Compound  Symmetry  System  Functional  Remark  Highest Γ-point phonon frequency [1/cm]  experiment
trigonal ordered In0.5Ga0.5As  P3m1, No. 156  +1.6% biaxial strain in the (0001) plane  DFT (PBEsol)  without LO-TO splitting  243  -
cubic TiPbO3  Pm-3m, No. 221  started as Pm-3m  DFT (PBEsol)  without LO-TO splitting  486  TiPbO3 (tetragonal perovskite, P4mm): highest zone-centre phonon 626.8 cm⁻¹ (ceramic, 300 K, unpolarised Raman)